When the strontium yttrium sulfide SrY₂S₃ (P-3m1) is calculated with DFT-PBEsol, the lowest optical phonon at the zone centre (negative if imaginary) is 107.9 cm⁻¹. When Mg2Zn3Se4Te (R3m) is calculated with DD-r2SCANH, the calculated widest gap near the Fermi level is 2.085 eV and the calculated gap between filled and empty levels is 2.085 eV. When Ga₅P₃Sb₂ (Imm2) is calculated with DFT-PBEsol (remark: doubtful: the average over energy may be far from the value at the Fermi level itself, and can even change the other way), the density of states within about 0.4 eV of the Fermi level is 0.027 states/eV per atom. When a (11-20) slab of Ba₂Zn₂SiSn (P-6m2) (film 4.5 angstroms in thickness) is calculated with HISS, the ionization energy is 3.2 eV. When Mg₂Cd₂S₃Te (R3m) is calculated with MACE-MPA-0 (machine-learned potential), the formation energy is -0.9 eV per atom. When a (010) slab of CdSiPAs (Cc) (film 4.1 angstroms in thickness) is calculated with r2SCAN+D3(BJ) (remark: doubtful: it includes the strain energy of another functional's geometry), the surface energy is 0.7 J/m². When Mn incorporated on the Fe sublattice (Mn_Fe) in cesium rubidium iron fluoride Cs₂RbFeF₆ (Fm-3m) (1 out of 4) is calculated with DFT-r2SCAN (remark: doubtful: it includes the strain energy of another functional's geometry), the substitution energy is -0.8 eV. We ran r2SCAN-L on Cu substituting for Au in CoAuSn2 (P-3m1) (25% Cu) and found that its density of states within about 0.4 eV of the Fermi level is 0.614 states/eV per atom. When a (11-20) slab of CsHSe (R3m) (film 11.2 angstroms in thickness) is calculated with DFT-HSE06, the ionization energy is 4.9 eV. When HfZr3N4O2 (Amm2) is calculated with DFT-PBEsol (remark: doubtful: it relaxed to a cell whose proportions differ from the given one's by over 8%), the electron effective mass is 0.32 electron masses. We ran MACE-MPA-0 (machine-learned potential) on FeCo3Pt4Ni6 (Pm) and found that its formation energy is 0.0 eV per atom. We ran mTASK on a (100) slab of calcium aluminum selenide CaAl₂Se₄ (I422) (film 7.4 angstroms in thickness) and found that its ionization energy is 6.7 eV. When a (110)-oriented slab of intermetallic Co₄Cu (parent-cubic {210} orientation, thickness of about 12 Å, with replacement of the outermost cobalt by nickel) is calculated with DFT-PBEsol, the work function is 4.5 eV. We ran DFT-HSE06 on a (10-10) slab of AcOH (R-3m) (film 7.2 angstroms in thickness) and found that its calculated band gap is 3.4 eV. When the (010) surface of CdZn3Se2Te2 (Cm) (8.4 Å film) is calculated with DFT-r2SCAN, the ionization energy is 5.8 eV. We ran DFT-r2SCAN on Zr incorporated on the Sc sublattice (Zr_Sc) in intermetallic ScTiNi (Pnma) (1 out of 8) and found that its density of states within about 0.4 eV of the Fermi level is 0.729 states/eV per atom. When the (110) surface of Ta5W4Pt (P4/mmm) (9.1 Å film) is calculated with r2SCAN+SOC, the work function is 4.8 eV. When a neutral Fe-on-Mn antisite (Fe_Mn) (next to 4 Fe and 8 Mn) in intermetallic CrMn₅Fe₂ (I4/mmm) (32-atom simulation cell, with respect to the elemental phases) is calculated with r2SCAN+rVV10 (remark: doubtful: it includes the strain energy of another functional's geometry), the formation energy is -0.3 eV. In experiments on Al (Fm-3m), the volume is 16.41 Å³/atom (diffraction). When aluminum (I4/mmm) is calculated with DFT-PBEsol, the volume is 16 Å³ per atom. We ran N12 on Cd incorporated on the Al sublattice (Cd_Al) in intermetallic Pt₂Al (Pnma) (1 out of 8) and found that its density of states within about 0.4 eV of the Fermi level is 0.376 states/eV per atom. When a (001) slab of gallium aluminum nitride GaAl₄N₅ (Immm) (film 14.4 angstroms in thickness) is calculated with DFT-r2SCAN, the ionization energy is 4.7 eV. When a neutral native La interstitial (Laᵢ) in intermetallic LaFeAl₁₁ (P-1) (26-atom simulation cell, with respect to the elemental phases) is calculated with PET-MAD-S 1.6 (machine-learned potential), the formation energy is 4.5 eV. We ran PBEsol+D3(BJ) on Br incorporated on the Te sublattice (Br_Te) (site 3 of 3) in magnesium zinc telluride MgZn₂Te₃ (Cc) (1 out of 18) (remark: doubtful: it includes the strain energy of another functional's geometry) and found that its substitution energy is 0.7 eV. We ran DFT-r2SCAN on Ag7HgAl4 (P1) (close pair) and found that its density of states within about 0.4 eV of the Fermi level is 0.247 states/eV per atom.